Simulation summary

1. HfZr2Se2Te4 in Cm: HSE03 calculated band-gap energy 0.00 eV
2. Zr3FeSi3 in C2/m, Mn substituting for Fe, 1 in 6: r²SCAN lattice constant a 9.910 angstrom, lattice parameter b 3.866 angstrom, lattice constant c 12.89 angstrom, average distance from the dopant site to its 4 nearest neighbors 2.309 angstrom, volume change per atom 0.210 %
3. InAlPSb in Pmc21, neutral In vacancy, 32-atom cell, from the pure elements: PET-MAD-S 1.6 (machine-learned potential) E_f 2.19 eV
4. monoclinic Ba₈CuGa₂ in C2/m, #12, (110) surface, t_film = 10.8 Å: GGA-PBEsol DOS within ~0.2 eV of E_F 1.235 states/eV per atom
5. trigonal AlSiO₃ in P3̄1m, #162, (101̄0) surface, t_film = 4.1 Å: HISS calculated E_g^dir 5.129 eV
6. LaCrP2O8 in P-3, neutral H interstitial, 36-atom cell: PBEsol+DMFT maximum long-time d-shell magnetic moment in the paramagnetic phase 3.904 Bohr magnetons, highest instantaneous on-site magnetic moment of the d electrons 3.954 Bohr magnetons
7. CaHf3N4 in P63/mmc, Nb substituting for Ca, 1 in 6: r2SCAN+SOC DOS within ~0.4 eV of E_F 0.240 states/eV per atom
8. BiFeO3 in R-3: r²SCAN largest local magnetic moment (spin contribution) 4.068 Bohr magnetons [lab value: BiFeO3 (rhombohedrally distorted perovskite, R3c): ordered moment = 4.11 μB (single crystal, for Fe)]